Calculated properties

Within HSE06, As_O (4-fold site) in orthorhombic lanthanum yttriate (Pnma) (1 in 24) is found to have a theoretical widest DOS gap near the Fermi level E_F of 2.723 eV, a theoretical energy gap between occupied and unoccupied states of 1.188 eV, a total spin moment per cell of 1 μ_B and a largest atomic spin magnetic moment of 0.491 μ_B.

A neutral O interstitial in Cu2NiSnO4 (P2/m) (32-atom cell) was studied in HSE06, where its theoretical widest DOS gap near the Fermi level E_F equals 0.747 eV, its theoretical energy gap between occupied and unoccupied states equals 0.747 eV, its total spin moment per cell equals 10 μ_B and its largest atomic spin magnetic moment equals 1.734 μ_B.

Va_Hg⁰ (site 2 of 2) in Hg2Cd4SSe5 (R3) (24-atom cell) was studied in DD-PBE0 (remark: doubtful), where its theoretical widest DOS gap near the Fermi level E_F equals 0.563 eV, its total spin moment per cell equals 0.250 μ_B and its largest atomic spin magnetic moment equals 0.039 μ_B.

When InAs (wurtzite, P63mc) is measured, the band gap is 0.48 eV (nanostructure, 10 K, polarized photocurrent spectroscopy). Within HSE06, Al_In in 2H-indium monoarsenide (25% Al) (remark: doubtful) is found to have a theoretical widest DOS gap near the Fermi level E_F of 0.818 eV and a theoretical energy gap between occupied and unoccupied states of 0.818 eV.

KH4MnO2Cl3 (P-1) was studied in r²SCAN50, where its theoretical widest DOS gap near the Fermi level E_F equals 8.471 eV, its theoretical energy gap between occupied and unoccupied states equals 8.471 eV and its largest atomic spin magnetic moment equals 4.508 μ_B.

Within HSE06+D3(BJ), Va_Te⁰ in MoWS3Te (R3m) (54-atom cell) is found to have a theoretical widest DOS gap near the Fermi level E_F of 0.900 eV and a theoretical energy gap between occupied and unoccupied states of 0.900 eV.

P_O in FeLiC2O6 (R-3) (1 in 24) was studied in HSE06 (remark: not the ground state; doubtful), where its theoretical widest DOS gap near the Fermi level E_F equals 1.346 eV.

O_i⁰ in Al5Ga2As7 (Imm2) (28-atom cell) was studied in HSE06, where its theoretical widest DOS gap near the Fermi level E_F equals 2.040 eV and its theoretical energy gap between occupied and unoccupied states equals 2.040 eV.